Simulation summary

We ran MACE-MPA-0 (machine-learned potential) on La2NiZnO6 (R-3) (-1.5% uniaxial strain along [0001]) and found that its volume is 11.9 Å³ per atom. We ran PBE+SOC on CsCl-type LiAu (Pm-3m) (remark: without LO-TO splitting) and found that its top zone-centre optical mode is 334 cm⁻¹. We ran PET-MAD-S 1.6 (machine-learned potential) on calcite-type ScBO3 and found that its volume is 10.0 Å³ per atom. Experimentally, it has a volume of 9.93 Å³/atom (diffraction). When monoclinic InGaAlAs3 (Cm) is calculated with HSE06@PBE, the computed min. direct gap is 1.223 eV. When monoclinic VW2CN2 (Cm) (ε_biax = +3% in the (010) plane) is calculated with PBEsol, the computed band gap Eg is 0.00 eV. We ran SevenNet-0 (machine-learned potential) on rhombohedral Sc2MnBiO6 (R3) (remark: without LO-TO splitting) and found that its top zone-centre optical mode is 593 cm⁻¹. When tetragonal Na4IrO4 (I4/m) (at 15 gigapascals) is calculated with PBE, the volume is 11.3 Å³ per atom. We ran LDA on Li2NbBiO6 (R3) (+2% uniaxial strain along [0001]) and found that its computed min. direct gap is 1.671 eV. We ran rev-vdW-DF2 on monoclinic WMo3S4Se4 (Pm) (ε_biax = -2% in the (001) plane) and found that its maximum first-shell S–neighbour separation r_max is 2.410 Å and its lattice strain Δd/d0 of the (001) planes is 0.957 %. When monoclinic ordered CoGe0.5Si0.5 (P2_1) (+2.4% strain along [001], no Poisson relaxation) is calculated with r2SCAN, the frequency of the lowest Γ-point optical mode (negative values denote imaginary frequencies) is 113.4 cm⁻¹. When monoclinic MgZn5S6 (Cm) is calculated with PET-MAD-S 1.6+D3(BJ) (machine-learned potential), the volume is 19.8 Å³ per atom. When rhombohedral AgAlO2 (R-3m) is calculated with r2SCAN, the volume is 10.4 Å³ per atom. As measured, AgAlO2 (P63/mmc) has a volume of 11.09 Å³/atom (diffraction). We ran GFN1-xTB (tight binding) on WMo4S10 (Cm) (+1% biaxial strain in the (100) plane) (remark: doubtful) and found that its electron effective mass m* is 0.80 m₀. When orthorhombic ordered Sn0.75Ge0.25O2 (Pmmm) is calculated with PBEsol, the electron effective mass m* is 0.18 m₀. When Zr3N (P6322) is calculated with LDA, the volume is 17.4 Å³ per atom. When rhombohedral TaV2MoO6 (R3) (-1% [0001] uniaxial strain) is calculated with PBE, the net magnetization is 0.31 Bohr magnetons per atom. When Cs2Tl2Br3Cl3 (Fmm2) (+0.8% uniaxial strain along [010]) is calculated with r2SCAN, the a-axis lattice constant is 11.17 Å, the b-axis lattice constant is 11.77 Å, the unit cell dimension c is 11.43 Å, the crystal density is 4.514 g/cm³, the mean nearest-neighbour distance is 2.960 Å and the d_min(Cl–first shell) is 2.614 Å. We ran PET-MAD-S 1.6 (machine-learned potential) on trigonal Li2AgHF2 (P-3m1) and found that its heat of formation is -1.59 eV per atom. When tetragonal PbAl2ZrO6 (I-42m) is calculated with PBEsol, the heat of formation is -2.68 eV per atom. We ran PBE on rutile SnO2 (relaxed from the rutile structure) and found that its bulk modulus is 172 GPa. In experiments on SnO2 (P42/mnm), the bulk modulus is 218 GPa (rutile, K' assumed 7). When cubic Na2ReCl6 (Fm-3m) is calculated with PBE0@PBE, the computed band gap Eg is 3.19 eV. We ran PBEsol on LiNbO3-type TiFeO3 (ε_biax = +2.25% in the (0001) plane) (remark: doubtful) and found that its density of states within about 0.2 eV of the Fermi energy is 0.423 states/eV per atom and its spin polarization P close to the Fermi level is -100 %. When monoclinic YScTa2O8 (P2) is calculated with SevenNet-l3i5 (machine-learned potential), the volume is 12.6 Å³ per atom. We ran PET-OMat-S (machine-learned potential) on rhombohedral Zr5Al2C3 (R-3m) and found that its C44 is 86.94 GPa.